Relaxed structures from a DFT study of Br on O's site in WO3 (P21/c)

They can include metastable forms and reference structures, such as a clean host or a free molecule. Learned potentials proposed many of the starting structures, and made any amorphous part.

A periodic cell (BrO47W16, charge +2, atomic moments summing to 0.8 μB), relaxed in r2SCAN with forces of up to 0.19 eV/Å left:
64
Lattice="0 -10.3897 0 10.5708 0 0.0118 5.0934 -5.1948 7.7434" pbc="T T T"
O 3.774 -6.878 0.023
O 9.325 -6.735 0.065
O 3.998 -1.493 0.071
O 5.073 -4.987 1.525
O 10.349 -10.192 1.602
W 6.504 -3.893 1.627
O 7.737 -10.57 1.743
W 6.551 -9.197 1.672
W 1.215 -9.1 1.666
O 2.455 -5.354 1.73
W 1.256 -3.99 1.68
O 2.463 -10.514 1.806
O 5.052 -10.192 1.827
O 7.736 -5.332 1.761
O 10.332 -4.997 1.841
O 5.506 -7.548 2.046
O 8.079 -7.993 2.077
O 2.795 -2.783 2.09
O 5.478 -2.388 2.131
O 10.782 -2.353 2.144
W 9.24 -11.775 2.243
W 3.863 -11.73 2.218
O 10.756 -7.585 2.172
W 3.986 -6.561 2.199
W 9.143 -6.541 2.209
O 8.093 -2.774 2.234
O 2.812 -7.943 2.344
O 6.456 -4.278 3.838
O 11.619 -9.601 3.903
O 6.519 -9.263 3.855
O 4.146 -6.03 3.875
O 11.847 -4.099 3.87
O 3.861 -11.501 3.964
O 9.243 -11.344 3.951
O 9.125 -6.338 3.959
Br 12.382 -7.091 4.844
O 7.494 -12.721 5.421
O 4.773 -7.982 5.533
W 6.634 -3.971 5.54
O 10.102 -13.272 5.592
W 6.322 -8.956 5.57
W 11.677 -3.742 5.587
O 4.924 -13.295 5.69
O 12.805 -12.696 5.7
W 11.677 -9.456 5.653
O 7.472 -7.513 5.719
O 10.05 -8.198 5.771
O 10.768 -5.563 5.93
O 8.109 -4.936 5.942
O 5.359 -10.61 5.95
O 7.957 -10.148 6.041
O 13.299 -10.121 5.999
W 14.536 -11.805 6.063
W 8.897 -11.66 6.07
W 9.171 -6.649 6.071
W 14.519 -6.256 6.116
O 13.393 -4.852 6.062
O 10.646 -10.819 6.21
O 5.539 -5.44 6.223
O 11.798 -8.719 7.646
O 11.613 -14.113 7.671
O 6.542 -13.928 7.712
O 6.293 -8.852 7.688
O 14.278 -6.806 7.753

A periodic cell (BrO47W16, charge +5), relaxed in r2SCAN with forces of up to 0.32 eV/Å left:
64
Lattice="0 -10.3897 0 10.5708 0 0.0118 5.0934 -5.1948 7.7434" pbc="T T T"
O 3.803 -6.917 0.014
O 10.323 -10.246 1.519
O 2.453 -10.544 1.625
W 1.208 -9.253 1.646
W 6.506 -9.095 1.647
O 5.056 -5.018 1.598
W 1.196 -3.877 1.614
O 5.085 -10.206 1.665
O 10.371 -5.007 1.678
O 7.774 -10.531 1.806
O 2.469 -5.371 1.771
O 7.743 -5.334 1.772
O 5.436 -7.551 2.029
W 3.8 -6.612 2.044
O 10.721 -2.349 1.99
O 8.081 -7.952 2.131
O 10.78 -7.621 2.085
W 6.486 -4.1 2.089
O 2.792 -2.77 2.091
O 5.502 -2.397 2.132
W 3.959 -11.79 2.154
W 9.26 -6.598 2.178
W 9.135 -11.747 2.28
O 2.773 -8.022 2.278
O 8.053 -2.771 2.348
O 11.644 -9.588 3.76
O 6.498 -9.335 3.815
O 11.805 -4.114 3.799
O 3.863 -11.391 3.866
O 4.005 -6.184 3.914
O 9.236 -6.228 3.893
O 6.357 -4.332 3.925
O 9.328 -11.357 3.974
O 7.51 -12.712 5.368
W 11.534 -9.366 5.495
W 6.636 -9.101 5.536
O 7.633 -7.58 5.54
W 11.872 -3.874 5.521
O 10.177 -13.264 5.639
O 4.874 -13.19 5.62
O 12.851 -12.728 5.575
O 4.881 -8.028 5.634
O 10.386 -8.001 5.584
W 6.4 -14.09 5.729
W 4.145 -6.392 5.731
O 13.31 -9.909 5.911
O 13.27 -5.128 5.939
W 9.085 -11.857 6.022
W 14.363 -11.48 6.013
O 5.354 -10.592 5.965
O 8.036 -10.233 5.952
W 9.091 -6.331 6.006
O 10.677 -5.392 5.973
O 8.024 -4.897 5.988
O 10.661 -10.757 6.17
O 5.519 -5.458 6.249
Br 12.242 -7.055 7.344
O 6.484 -13.902 7.635
O 6.454 -8.85 7.629
O 14.007 -6.98 7.643
O 11.761 -14.052 7.66
O 14.277 -11.831 7.72
O 11.839 -8.721 7.739
O 9.114 -6.752 7.716

A periodic cell (BrO47W16, charge +4, atomic moments summing to 1 μB), relaxed in r2SCAN with forces of up to 0.26 eV/Å left:
64
Lattice="0 -10.3897 0 10.5708 0 0.0118 5.0934 -5.1948 7.7434" pbc="T T T"
O 3.818 -6.876 0.017
O 10.316 -10.232 1.539
O 2.456 -10.59 1.632
W 1.167 -3.84 1.623
O 5.072 -10.202 1.651
W 1.255 -9.252 1.675
W 6.468 -9.059 1.657
O 7.755 -5.349 1.739
O 5.05 -5.014 1.667
O 10.362 -4.992 1.676
O 7.753 -10.52 1.824
O 2.438 -5.365 1.774
W 3.777 -6.578 1.929
O 10.739 -2.322 2.007
O 8.085 -7.958 2.142
O 10.779 -7.621 2.121
O 5.448 -7.549 2.052
W 6.522 -4.095 2.075
O 2.816 -2.8 2.106
O 5.522 -2.387 2.101
W 3.971 -11.807 2.154
O 2.769 -8.041 2.217
W 9.268 -6.609 2.182
W 9.126 -11.688 2.257
O 8.087 -2.749 2.283
O 11.663 -9.595 3.79
O 6.485 -9.345 3.822
O 11.791 -4.101 3.803
O 3.893 -11.406 3.87
O 3.972 -6.223 3.877
O 9.222 -6.208 3.895
O 6.446 -4.262 3.901
O 9.288 -11.361 3.978
O 7.491 -12.703 5.504
W 11.54 -9.366 5.527
W 6.642 -9.102 5.544
O 7.614 -7.563 5.531
W 11.887 -3.876 5.529
O 10.176 -13.263 5.643
O 4.859 -13.217 5.624
O 12.852 -12.722 5.57
O 4.851 -8.071 5.642
O 10.393 -7.984 5.564
W 6.364 -14.153 5.746
W 4.116 -6.436 5.654
O 8.06 -10.186 5.948
O 13.327 -9.929 5.925
O 13.268 -5.116 5.92
W 9.061 -11.875 5.965
W 14.381 -11.49 6.02
O 5.377 -10.615 5.986
W 9.096 -6.336 6.004
O 10.67 -5.379 5.984
O 8.019 -4.909 6.021
O 10.673 -10.75 6.188
O 5.514 -5.502 6.153
Br 12.245 -7.04 7.364
O 6.451 -8.825 7.635
O 11.766 -14.039 7.666
O 6.46 -13.945 7.676
O 14.292 -11.858 7.725
O 11.831 -8.722 7.721
O 13.988 -6.955 7.653
O 9.125 -6.784 7.708

A periodic cell (BrO47W16, charge +7), relaxed in r2SCAN with forces of up to 0.27 eV/Å left:
64
Lattice="0 -10.3897 0 10.5708 0 0.0118 5.0934 -5.1948 7.7434" pbc="T T T"
O 9.35 -7.033 0.052
O 3.873 -1.642 0.06
O 9.226 -1.478 0.066
W 6.544 -9.244 1.604
W 1.301 -8.933 1.604
O 7.879 -5.175 1.577
O 5.265 -5.101 1.625
W 1.262 -4.02 1.633
O 5.171 -10.414 1.687
O 10.481 -5.231 1.698
W 6.584 -3.783 1.743
O 2.57 -10.316 1.781
O 10.562 -10.265 1.775
O 2.664 -5.181 1.821
O 7.911 -10.415 1.872
O 5.343 -7.751 1.961
O 7.848 -7.847 2.134
O 10.632 -2.545 2.079
W 9.346 -11.666 2.245
O 2.656 -7.73 2.19
W 4.055 -6.492 2.211
W 9.069 -6.52 2.22
O 2.573 -2.618 2.193
O 7.956 -2.602 2.204
O 5.283 -2.54 2.192
W 3.788 -11.685 2.275
O 10.564 -7.733 2.282
O 6.347 -9.349 3.833
O 6.616 -4.319 3.785
O 11.727 -4.156 3.82
O 4.171 -6.245 3.94
O 8.989 -6.156 3.92
O 3.842 -11.377 3.986
O 9.379 -11.417 3.97
O 12.12 -8.907 4.293
Br 11.606 -6.988 4.876
O 7.544 -12.743 5.404
O 4.929 -13.4 5.473
W 6.24 -9.156 5.549
O 10.21 -7.962 5.472
W 6.584 -3.885 5.478
W 11.677 -3.805 5.533
O 12.869 -12.793 5.606
O 7.461 -7.594 5.641
O 10.148 -13.295 5.668
O 4.715 -8.094 5.654
O 10.725 -5.634 5.838
O 13.29 -5.162 5.799
O 7.976 -10.166 5.907
W 8.954 -11.65 6.039
O 5.393 -10.754 6.007
W 11.88 -9.472 6.028
W 14.509 -11.952 6.093
O 10.73 -10.787 6.104
W 8.843 -6.538 6.106
W 4.073 -6.32 6.119
O 8.096 -4.876 6.124
O 5.594 -5.429 6.24
O 13.412 -10.281 6.302
O 11.758 -14.235 7.613
O 11.747 -8.542 7.649
O 6.414 -13.791 7.658
O 8.908 -11.932 7.745
O 6.401 -8.905 7.657

A periodic cell (BrO47W16, charge +6, atomic moments summing to 0.8 μB), relaxed in r2SCAN with forces of up to 0.25 eV/Å left:
64
Lattice="0 -10.3897 0 10.5708 0 0.0118 5.0934 -5.1948 7.7434" pbc="T T T"
O 3.802 -6.93 0.045
O 10.338 -10.287 1.514
O 2.488 -10.532 1.608
W 1.216 -9.259 1.649
W 6.491 -9.046 1.642
O 5.082 -5.076 1.606
W 1.192 -3.856 1.606
O 5.127 -10.242 1.685
O 10.392 -5.03 1.673
O 7.816 -10.481 1.787
O 2.476 -5.353 1.762
O 7.788 -5.295 1.76
O 5.405 -7.578 2.047
O 10.692 -2.369 1.99
W 3.95 -11.788 2.149
O 8.049 -7.92 2.11
O 10.738 -7.666 2.091
W 3.755 -6.597 2.074
W 6.478 -4.104 2.092
O 2.772 -2.763 2.082
O 5.476 -2.436 2.122
W 9.271 -6.569 2.173
W 9.14 -11.728 2.295
O 2.724 -8.013 2.3
O 8.006 -2.721 2.332
O 11.636 -9.614 3.746
O 6.528 -9.334 3.806
O 11.806 -4.109 3.784
O 3.857 -11.398 3.856
O 3.984 -6.192 3.914
O 9.229 -6.221 3.882
O 6.372 -4.328 3.917
O 9.329 -11.362 3.985
O 7.506 -12.705 5.39
W 11.535 -9.379 5.486
W 6.668 -9.119 5.529
O 7.651 -7.585 5.549
W 11.897 -3.887 5.507
O 4.88 -13.189 5.621
O 12.849 -12.722 5.571
O 4.896 -8.025 5.627
O 10.416 -7.989 5.561
W 6.405 -14.088 5.732
O 10.173 -13.27 5.652
W 4.153 -6.41 5.744
O 13.308 -9.898 5.909
O 13.278 -5.113 5.92
W 14.362 -11.473 6.013
O 5.351 -10.589 5.952
O 8.047 -10.233 5.957
W 9.099 -6.33 6.009
O 10.676 -5.383 5.954
O 8.019 -4.904 5.999
W 9.101 -11.886 6.054
O 10.654 -10.76 6.179
O 5.522 -5.465 6.244
Br 12.214 -7.037 7.393
O 6.476 -13.905 7.649
O 6.448 -8.842 7.626
O 13.982 -6.978 7.63
O 11.746 -14.048 7.655
O 14.28 -11.825 7.718
O 11.825 -8.712 7.742
O 9.147 -6.756 7.718

A periodic cell (BrO47W16, charge +6, atomic moments summing to 0.8 μB), relaxed in r2SCAN with forces of up to 0.43 eV/Å left:
64
Lattice="0 -10.3897 0 10.5708 0 0.0118 5.0934 -5.1948 7.7434" pbc="T T T"
O 9.036 -1.563 0.049
O 3.729 -6.823 0.056
O 3.944 -1.661 0.051
O 6.6 -3.345 0.175
W 1.25 -9.133 1.501
O 2.363 -10.52 1.574
O 5.019 -10.26 1.608
W 6.385 -9.115 1.629
W 1.095 -3.961 1.64
O 10.315 -10.149 1.657
O 7.673 -5.432 1.689
O 10.26 -5.088 1.663
O 5.006 -4.926 1.682
O 7.674 -10.602 1.883
O 2.338 -5.472 1.852
O 10.66 -2.404 1.937
O 5.356 -7.596 1.956
W 6.733 -3.997 2.107
O 2.717 -2.857 2.141
W 3.909 -1.52 2.111
W 9.168 -11.59 2.201
O 8.048 -8.031 2.158
W 9.229 -6.693 2.249
W 3.959 -6.291 2.165
O 10.781 -7.681 2.3
O 8.079 -2.836 2.344
O 5.41 -2.457 2.345
O 2.75 -8.108 2.488
O 3.718 -11.278 3.797
O 6.339 -9.302 3.79
O 11.613 -4.14 3.784
O 9.345 -11.397 3.932
O 4.037 -6.222 3.928
O 9.12 -6.241 3.936
O 6.47 -4.443 3.89
Br 2.929 -9.092 4.044
O 12.822 -7.799 5.23
O 4.873 -13.222 5.445
O 7.551 -12.832 5.434
O 12.844 -12.831 5.515
W 6.504 -9.052 5.516
O 7.585 -7.631 5.541
W 11.749 -3.865 5.515
O 10.208 -8.069 5.621
W 6.396 -3.803 5.626
O 10.152 -13.217 5.698
O 4.893 -8.012 5.737
O 13.126 -5.173 5.825
O 7.938 -10.279 5.87
O 13.183 -10.146 5.908
W 14.394 -11.667 6.032
O 5.271 -10.621 5.954
O 10.548 -5.407 6.034
W 9.062 -11.75 6.088
W 9.056 -6.379 6.085
W 14.467 -6.449 6.084
O 7.87 -5.015 6.116
O 5.284 -5.345 6.237
O 10.624 -10.627 6.283
W 11.528 -9.052 6.267
O 11.763 -14.099 7.65
O 6.392 -13.747 7.592
O 14.315 -12.021 7.728
O 6.445 -8.954 7.654

A periodic cell (BrO47W16, charge +5), relaxed in r2SCAN with forces of up to 0.31 eV/Å left:
64
Lattice="0 -10.3897 0 10.5708 0 0.0118 5.0934 -5.1948 7.7434" pbc="T T T"
O 3.982 -6.853 0.012
O 9.461 -6.894 0.048
O 9.294 -1.583 0.089
O 6.649 -3.283 0.169
O 2.39 -10.541 1.48
W 1.372 -9.087 1.497
W 6.607 -9.223 1.612
O 2.521 -5.39 1.649
O 7.691 -5.293 1.554
W 1.335 -4.023 1.617
O 7.761 -10.6 1.686
O 5.031 -10.215 1.72
O 10.416 -5.139 1.736
O 5.055 -4.987 1.709
O 10.354 -10.054 1.88
O 8.049 -7.937 2.027
O 5.427 -7.626 2.119
W 9.02 -6.382 2.132
W 6.42 -3.901 2.054
O 2.79 -2.74 2.051
O 10.771 -2.436 2.111
W 3.883 -11.685 2.181
O 2.699 -8.022 2.244
W 3.964 -6.608 2.213
W 9.252 -1.475 2.175
O 8.096 -2.824 2.35
O 5.448 -2.384 2.366
O 10.742 -7.732 2.646
O 6.559 -9.363 3.779
Br 10.082 -9.044 3.77
O 6.572 -4.428 3.841
O 11.885 -4.167 3.778
O 3.706 -11.31 3.871
O 9.302 -11.312 3.892
O 3.941 -6.209 3.906
O 8.965 -6.131 3.86
O 4.984 -13.229 5.427
O 7.67 -12.864 5.445
O 10.293 -8.086 5.361
O 10.256 -13.179 5.513
W 6.46 -9.025 5.491
W 11.752 -3.839 5.49
O 12.935 -12.815 5.629
O 4.954 -7.995 5.554
O 7.677 -7.65 5.588
O 12.912 -7.672 5.575
W 6.528 -3.819 5.581
O 5.322 -10.619 5.921
O 10.632 -5.434 5.879
O 7.947 -10.293 5.984
O 13.259 -5.077 6
W 14.493 -11.751 6.077
W 9.193 -11.61 6.071
O 10.682 -10.511 6.119
W 9.105 -6.399 6.059
W 14.481 -6.395 6.099
O 5.398 -5.374 6.128
O 13.262 -10.228 6.243
W 11.943 -9.004 6.244
O 7.963 -5.005 6.194
O 11.663 -14.088 7.641
O 6.362 -13.746 7.593
O 6.392 -8.876 7.651
O 9.242 -6.849 7.745

A periodic cell (BrO47W16, charge +5), relaxed in r2SCAN with forces of up to 0.23 eV/Å left:
64
Lattice="0 -10.3897 0 10.5708 0 0.0118 5.0934 -5.1948 7.7434" pbc="T T T"
O 4.016 -6.704 0.04
O 9.379 -6.773 0.093
O 6.713 -3.435 0.114
O 3.992 -1.558 0.085
O 10.287 -10.115 1.405
W 1.206 -9.143 1.487
O 2.405 -5.34 1.648
O 7.651 -10.59 1.73
W 6.431 -8.994 1.724
O 5.002 -4.927 1.668
W 1.25 -3.929 1.686
W 8.988 -1.357 1.714
O 2.394 -10.468 1.784
O 5.026 -10.128 1.771
O 7.693 -5.408 1.755
O 10.314 -4.951 1.811
W 6.524 -4.079 1.983
O 8.107 -7.996 2.142
W 3.973 -11.758 2.241
O 2.769 -7.949 2.211
O 5.446 -7.462 2.167
W 9.285 -6.617 2.245
W 3.814 -6.536 2.157
O 2.777 -2.751 2.172
O 8.128 -2.823 2.217
O 10.866 -2.098 2.179
O 10.824 -7.668 2.319
O 5.487 -2.361 2.254
Br 11.181 -11.513 3.783
O 9.416 -11.336 3.75
O 6.532 -9.336 3.831
O 6.493 -4.284 3.849
O 9.173 -6.264 3.946
O 3.843 -6.076 3.893
O 11.788 -4.117 3.86
O 3.823 -11.392 3.951
O 7.644 -12.712 5.397
W 6.41 -8.956 5.535
O 4.866 -7.976 5.494
O 12.82 -7.619 5.47
O 4.993 -13.194 5.591
O 7.572 -7.569 5.638
W 6.631 -3.819 5.607
W 11.699 -3.81 5.594
O 10.153 -13.223 5.673
O 12.905 -12.837 5.702
O 10.728 -10.645 5.679
O 10.203 -8.118 5.676
W 3.884 -6.326 5.841
O 5.349 -10.556 6.02
O 7.982 -10.176 6.04
O 13.197 -10.229 6.034
O 10.634 -5.436 6.036
O 7.98 -4.982 5.989
W 14.521 -11.713 6.102
W 9.069 -11.587 6.069
W 11.867 -8.95 6.125
W 9.214 -6.55 6.099
O 5.35 -5.363 6.076
O 13.212 -5.059 6.065
O 6.542 -13.803 7.583
O 11.642 -13.982 7.744
O 6.302 -8.741 7.725
O 14.286 -6.928 7.688

A periodic cell (BrO47W16, charge +2, atomic moments summing to 0.8 μB), relaxed in r2SCAN with forces of up to 0.26 eV/Å left:
64
Lattice="0 -10.3897 0 10.5708 0 0.0118 5.0934 -5.1948 7.7434" pbc="T T T"
O 9.342 -6.852 0.035
O 4.054 -1.635 0.03
O 9.136 -1.616 0.045
O 3.743 -6.885 0.083
O 6.687 -3.347 0.173
O 10.328 -10.162 1.397
O 2.47 -10.467 1.527
W 1.134 -9.051 1.507
O 5.073 -10.207 1.65
W 6.529 -9.131 1.634
W 1.255 -3.948 1.635
O 7.743 -10.505 1.697
O 2.446 -5.344 1.743
O 7.731 -5.272 1.714
O 5.017 -5.009 1.677
O 10.349 -5.002 1.675
W 6.378 -3.95 2.006
W 9.168 -11.775 2.136
O 5.395 -7.57 2.093
O 2.739 -2.712 2.148
O 10.724 -2.343 2.053
W 3.812 -11.643 2.152
O 8.023 -7.907 2.153
O 10.724 -7.602 2.155
W 3.821 -6.644 2.244
W 9.125 -6.478 2.181
O 5.411 -2.395 2.269
O 2.69 -8.025 2.352
O 8.051 -2.721 2.41
O 6.463 -9.321 3.788
O 11.737 -4.107 3.806
O 3.801 -11.271 3.873
O 9.347 -11.157 3.853
Br 11.615 -10.286 3.928
O 3.91 -6.164 3.935
O 9.171 -6.172 3.902
O 6.474 -4.35 3.862
O 7.655 -12.798 5.397
O 4.973 -13.19 5.511
W 6.428 -8.957 5.504
W 11.709 -3.747 5.524
O 10.211 -13.082 5.586
O 12.908 -12.765 5.561
O 10.261 -8.052 5.615
O 4.915 -7.936 5.579
O 7.626 -7.586 5.555
O 12.87 -7.608 5.577
W 6.647 -3.85 5.622
O 5.314 -10.546 5.994
O 7.893 -10.228 5.984
W 9.255 -6.558 6.048
O 10.608 -5.352 6.002
O 7.958 -5.033 6.039
O 13.203 -4.997 5.987
W 14.536 -11.748 6.057
W 14.428 -6.33 6.087
W 9.118 -11.545 6.182
O 13.23 -10.206 6.22
W 11.898 -8.968 6.171
O 5.33 -5.325 6.183
O 10.552 -10.521 6.491
O 6.475 -13.741 7.577
O 11.696 -13.954 7.662
O 6.432 -8.798 7.662

A periodic cell (BrO119W40, charge +1), relaxed in r2SCAN with forces of up to 0.13 eV/Å left:
160
Lattice="5.0934 -10.3897 7.7434 -10.3788 -5.1948 -7.7494 5.4774 -10.3897 -7.7316" pbc="T T T"
W -3.669 -14.373 -13.976
O -1.017 -16.523 -11.587
O -6.282 -11.402 -11.56
Br -3.676 -15.317 -11.539
W 1.529 -14.193 -9.964
O 0.011 -18.385 -9.927
O -2.583 -17.954 -9.912
O -0.01 -13.192 -9.911
O -2.622 -12.803 -9.9
O -5.277 -13.205 -9.831
W -1.082 -21.953 -9.415
O -2.242 -20.562 -9.431
O 0.452 -15.79 -9.409
W -3.767 -14.076 -9.421
W -1.039 -11.58 -9.401
W -6.397 -11.549 -9.403
O -4.854 -10.584 -9.43
O -7.535 -10.166 -9.443
O -2.239 -10.215 -9.448
W -1.068 -16.785 -9.341
O -2.206 -15.391 -9.161
O -4.921 -15.753 -9.098
O 1.493 -19.15 -7.781
O 1.51 -13.95 -7.796
O -3.788 -8.771 -7.802
O -1.134 -22.398 -7.713
O -1.071 -17.293 -7.656
O -6.448 -11.976 -7.694
O -1.151 -12.014 -7.697
O 4.075 -12.031 -7.717
O -6.406 -6.857 -7.731
O -3.752 -13.795 -7.622
O -7.936 -5.337 -6.28
O 5.206 -10.187 -6.242
O 2.609 -20.968 -6.059
O -0.067 -20.592 -6.054
W 1.447 -19.576 -6.078
O -2.699 -15.759 -6.06
O -0.1 -15.382 -6.096
W 1.415 -14.372 -6.093
O -2.68 -10.572 -6.056
O -5.362 -10.188 -6.068
O -0.082 -10.175 -6.09
W -3.852 -9.183 -6.092
W 1.408 -9.147 -6.093
O 2.587 -15.762 -6.045
O 5.192 -15.357 -6.043
O 2.599 -10.543 -6.048
W -3.881 -14.431 -5.813
O 2.921 -23.578 -5.569
O 0.356 -23.224 -5.575
O 2.95 -18.362 -5.553
O 0.35 -12.774 -5.583
O 5.61 -12.741 -5.589
O -2.336 -7.969 -5.564
O 2.951 -7.965 -5.555
O -7.654 -7.915 -5.568
O -4.943 -7.581 -5.582
O 0.351 -7.571 -5.579
W -6.449 -6.568 -5.562
W -1.159 -22.18 -5.532
O -2.343 -18.346 -5.532
O 0.365 -17.988 -5.506
W -1.146 -16.991 -5.53
W 4.1 -16.957 -5.532
O -2.333 -13.164 -5.463
O 2.938 -13.167 -5.534
O -4.969 -12.788 -5.501
W -6.492 -11.757 -5.533
W -1.178 -11.775 -5.529
W 4.057 -11.759 -5.54
W -1.188 -6.569 -5.541
O 1.409 -19.821 -3.919
O -3.922 -14.711 -3.919
O 1.358 -14.611 -3.935
O 6.663 -14.544 -3.903
O -3.893 -9.399 -3.936
O 1.371 -9.393 -3.922
O -3.946 -4.239 -3.933
O 4.047 -21.789 -3.823
O -1.228 -16.518 -3.837
O 4.059 -16.55 -3.823
O -6.538 -11.323 -3.83
O -1.181 -11.321 -3.832
O 4.048 -11.338 -3.83
O -1.218 -6.164 -3.833
O -2.786 -12.807 -2.302
W 1.346 -19.386 -2.217
W 6.627 -19.351 -2.212
O -0.183 -18.378 -2.218
O 5.097 -18.366 -2.174
O -2.804 -17.979 -2.217
O 2.503 -17.994 -2.189
O 7.783 -17.964 -2.208
W -3.948 -14.164 -2.166
W 1.331 -14.182 -2.23
W 6.626 -14.155 -2.193
O -5.468 -13.18 -2.247
O -0.2 -13.186 -2.189
O 2.488 -12.801 -2.219
W -3.945 -8.983 -2.229
W 1.343 -8.984 -2.214
O -0.184 -7.982 -2.166
O -2.781 -7.596 -2.195
O 2.501 -7.586 -2.194
W 1.305 -3.769 -2.22
O -0.214 -2.781 -2.202
O -2.808 -2.394 -2.249
O 5.113 -13.126 -2.148
O 5.548 -20.965 -1.662
O 8.122 -20.567 -1.696
W -1.263 -16.792 -1.68
W 4.014 -16.769 -1.666
O -5.058 -15.763 -1.653
O 0.24 -15.774 -1.676
O 5.527 -15.746 -1.691
O -2.452 -15.397 -1.686
O 2.835 -15.394 -1.704
W -1.256 -11.581 -1.678
O -5.033 -10.587 -1.699
O 0.245 -10.577 -1.664
O -2.447 -10.214 -1.707
O 2.821 -10.202 -1.699
W -1.266 -6.39 -1.669
O 0.252 -5.382 -1.688
O -2.432 -4.99 -1.723
W 3.994 -11.59 -1.596
O -3.972 -13.805 -0.179
O 6.595 -19.126 -0.056
O 1.331 -13.939 -0.053
O 1.283 -3.55 -0.062
O 3.953 -17.183 0.04
O 6.61 -13.955 -0.032
O -1.365 -12.031 0.019
O 1.306 -8.766 -0.047
O -1.345 -6.785 0.041
O 3.805 -12.08 0.082
O -0.28 -15.377 1.623
W 1.228 -14.371 1.645
O 2.407 -15.759 1.691
O 7.715 -15.756 1.721
O 5.015 -15.377 1.675
W 6.531 -14.376 1.673
O 2.401 -10.561 1.715
O -0.287 -10.201 1.669
O 5.006 -10.188 1.652
W 1.214 -9.177 1.659
O 2.404 -5.323 1.705
W 1.215 -3.941 1.652
O 0.146 -12.788 2.155
O 5.417 -12.776 2.153
W -1.389 -11.801 2.196
W 3.874 -11.803 2.215
O 2.729 -7.949 2.191
O 0.143 -7.58 2.158
O 2.732 -13.189 2.274
O 6.458 -14.593 3.819
O 1.173 -9.398 3.817
O 3.892 -11.325 3.91
W 3.797 -11.575 6.068
